{"formula": "NiRu2VSi2", "sg": "Pmc21, No. 26", "xc": "DFT-PBE", "density of states N(E) averaged over approximately EF ± 0.4 eV [states/eV per atom]": 0.764}
{"formula": "W4VSi10", "sg": "I4/mmm, No. 139", "case": "biaxially strained by +2% in the (100) plane", "xc": "DFT-PBE", "density of states N(E) averaged over approximately EF ± 0.4 eV [states/eV per atom]": 0.225, "E_strain [meV/atom]": 13.92, "mean biaxial stress (tension positive) [GPa]": 8.098}
{"formula": "ordered MoSe1.75Te0.25", "sg": "Cm, No. 8", "case": "[001] axis strained uniaxially by +2%", "xc": "r2SCAN+D3(BJ)", "directionally averaged hole effective mass (harmonic mean) [m₀]": 0.939, "E_strain [meV/atom]": 3.999, "σ_uniaxial (tensile > 0) [GPa]": 3.114}
{"formula": "Ba2MnInF9", "sg": "P21", "xc": "PBE+U", "mean atomic volume [Å³ per atom]": 17.0}
{"formula": "CuGaSSe", "sg": "Cc", "case": "+0.75% biaxial strain in the (001) plane", "experimental value": "unstrained CuGaSSe (I-42d): band gap = 2.08 eV (experimental value quoted from Samanta)", "xc": "PBE+D4", "computed minimum direct band gap [eV]": 0.249}
{"formula": "SnCdLi2S4", "sg": "Pmn21, No. 31", "case": "(010) in-plane biaxial strain of +3%, no out-of-plane cell relaxation", "xc": "DFT-PBEsol", "directionally averaged hole effective mass (harmonic mean) [m₀]": 0.737}
{"formula": "ordered NiPS1.5Se1.5", "sg": "R3, No. 146", "xc": "DFT (LDA)", "remark": "doubtful: it includes the strain energy of another functional's geometry", "formation energy [eV atom⁻¹]": -0.20}
{"formula": "PbZrBa2O6", "sg": "P4/mmm, No. 123", "xc": "DFT-PBE", "mean atomic volume [Å³ per atom]": 15.8}
{"formula": "cubic NbSrO3", "case": "biaxially strained by -2.4% in the (001) plane", "experimental value": "unstrained NbSrO3 (Pnma): volume = 13.07 Å³/atom (diffraction)", "xc": "PET-OMat-S (machine-learned potential)", "mean atomic volume [Å³ per atom]": 13.2}
{"formula": "ordered CdSe0.5S0.5", "sg": "Pmn21, No. 31", "case": "(001) in-plane biaxial strain of +1.5%, no out-of-plane cell relaxation", "xc": "revPBE", "computed minimum direct band gap [eV]": 0.766}
{"formula": "HfZrNb2Se8", "case": "sheet", "xc": "DFT-PBEsol", "electron work function [eV]": 5.05}
{"formula": "Hf2S3Se", "sg": "P3m1", "xc": "PBE+D3(BJ)", "second-order elastic constant C33 [GPa]": 44.61, "second-order elastic constant C44 [GPa]": 12.55}
{"formula": "PbK2IF6", "sg": "Fm-3m, No. 225", "xc": "DFT (LDA)", "mean atomic volume [Å³ per atom]": 21.4}
{"formula": "Hf5SiN8", "sg": "F-43m", "xc": "SevenNet-0+D3(BJ) (machine-learned potential)", "formation energy [eV atom⁻¹]": -1.66}
{"formula": "Si3CO8", "sg": "C2", "case": "-0.75% biaxial strain in the (001) plane", "xc": "DFT-PBEsol", "a-axis length [Å]": 6.519, "b [Å]": 6.511, "length of lattice vector c [Å]": 6.529, "ρ_calc [g/cm³]": 2.688, "mean nearest-neighbour (NN) spacing [Å]": 1.521, "min. O–1NN distance [Å]": 1.384}
{"formula": "4H-SiC", "sg": "P63mc", "case": "started as P63mc (form 1)", "experimental value": "SiC (R3m): volume = 10.35 Å³/atom (diffraction)", "xc": "DFT-PBE", "mean atomic volume [Å³ per atom]": 10.5}
{"formula": "K2NaCl3", "sg": "I4/mmm", "case": "-3% biaxial strain in the (001) plane, other dimensions held", "xc": "PBE+D3(BJ)", "electron band mass [m₀]": 0.43}
{"formula": "orthorhombic tridymite (SiO2)", "sg": "C2221", "case": "+0.75% uniaxial strain along [100]", "xc": "PBE+D3(BJ)", "E_strain [meV/atom]": -0.015, "σ_uniaxial (tensile > 0) [GPa]": 0.435}
{"formula": "ordered W0.75Mo0.25O3", "sg": "Pmm2, No. 25", "case": "[010] axis strained uniaxially by +1.5%", "xc": "SevenNet-0 (machine-learned potential)", "E_strain [meV/atom]": 1.861, "σ_uniaxial (tensile > 0) [GPa]": 2.772}
{"formula": "CaMg2PBi", "sg": "P3m1", "xc": "DFT-PBEsol", "computed electronic band gap [eV]": 0.60}
{"formula": "Al2InAs3", "sg": "P3m1, No. 156", "case": "using the GaAl2As3 cell parameters", "xc": "PBE0@PBE", "computed electronic band gap [eV]": 2.24}
{"formula": "BiSbTe3", "case": "two-dimensional crystal", "xc": "DFT (LDA)", "formation energy [eV atom⁻¹]": -0.10}
{"formula": "AgC12", "case": "sheet", "xc": "rev-vdW-DF2", "density of states N(E) averaged over approximately EF ± 0.2 eV [states/eV per atom]": 0.075}
{"formula": "Sn2GeSeTe2", "sg": "P-3m1, No. 164", "case": "biaxially strained by -1.5% in the (10-10) plane", "xc": "PET-MAD-S 1.6 (machine-learned potential)", "E_strain [meV/atom]": 2.713, "mean biaxial stress (tension positive) [GPa]": -1.047}
{"formula": "ordered Sn0.5Si1.5GeC", "sg": "Cm, No. 8", "case": "biaxially strained by +0.5% in the (001) plane", "xc": "DFT-PBE", "mean atomic volume [Å³ per atom]": 17.0}
{"formula": "ZnGeN2", "sg": "P3m1, No. 156", "case": "(0001) in-plane biaxial strain of +2.25%, no out-of-plane cell relaxation", "xc": "DFT-PBEsol", "remark": "doubtful", "min. N–1NN distance [Å]": 1.794}
{"formula": "Ag3Li", "sg": "I4/mmm, No. 139", "xc": "DFT-PBEsol", "formation energy [eV atom⁻¹]": -0.14}
{"formula": "ScLiF4", "sg": "R-3m, No. 166", "xc": "vdW-DF2", "remark": "doubtful", "electron band mass [m₀]": 7.78}
{"formula": "ordered Sn0.5Ge0.5Pb3", "sg": "P-42m, No. 111", "case": "biaxially strained by +0.75% in the (001) plane", "xc": "DFT-r2SCAN", "computed electronic band gap [eV]": 0.00}
{"formula": "MnVN", "sg": "I41md, No. 109", "case": "[100] axis strained uniaxially by +4.5%", "xc": "DFT-PBE", "remark": "doubtful", "density of states N(E) averaged over approximately EF ± 0.2 eV [states/eV per atom]": 0.567, "spin polarization P close to the Fermi level [%]": -22.18, "largest single-site spin moment (m_max) [μ_B]": 1.838, "E_strain [meV/atom]": 17.05, "σ_uniaxial (tensile > 0) [GPa]": 11.57}
{"formula": "Ru4NbTi", "sg": "F-43m, No. 216", "xc": "DFT (LDA)", "ρ_calc [g/cm³]": 10.26, "mean nearest-neighbour (NN) spacing [Å]": 2.637, "a-axis length [Å]": 7.067, "avg. NN distance at the Ru site (6 neighbors) [Å]": 2.499}
{"formula": "Y2GeO5", "sg": "C2/c, No. 15", "xc": "DFT-PBEsol", "remark": "doubtful", "directionally averaged hole effective mass (harmonic mean) [m₀]": 1.994}